compound	space group	case	theory	result	experiment
Na2MgIBr3	Immm	at 1.5 GPa	SevenNet-0 (machine-learned potential)	V/N 31.0 Å^3/atom	-
Pb4CdS5	R-3m, rhombohedral	-	r2SCAN meta-GGA	harmonic average of the effective mass of holes over crystal directions 0.261 m_0	-
indium monosulfide	Pnnm, orthorhombic	ε_[100] = -1.5%, uniaxial	HSE06 hybrid DFT	calculated minimum direct energy gap 2.646 eV; harmonic average of the effective mass of holes over crystal directions 0.616 m_0; E_strained − E_unstrained 0.297 meV per atom; σ_uniaxial (tensile > 0) -0.193 GPa	unstrained InS (orthorhombic, Pnnm): smallest direct gap 2.58 eV (single crystal, 10 K, optical absorption)
BaMg2P2O8	P-3	-1% biaxial strain in the (0001) plane	HSE06 hybrid DFT	CBM effective mass 0.52 m_0	-
Cu2HgGeS2Se2	Fmm2, orthorhombic	-	SevenNet-0 (machine-learned potential)	bulk modulus B_0 60 GPa	-
Zr4Au4AlGa3	P-43m, cubic	ε_[001] = +2%, uniaxial	HSE06 hybrid DFT	calculated VBM–CBM gap 0.88 eV	-
Zr4Pt2NiPd	P1, triclinic	ordered, space group P1, 67% unlike pairs	PET-OMat-S (machine-learned potential)	formation enthalpy -0.85 eV per atom	-
Ba2Y2Ge2O	I4/mmm, tetragonal	-	MACE-MPA-0+D3(BJ) (machine-learned potential)	bulk modulus B_0 46 GPa	-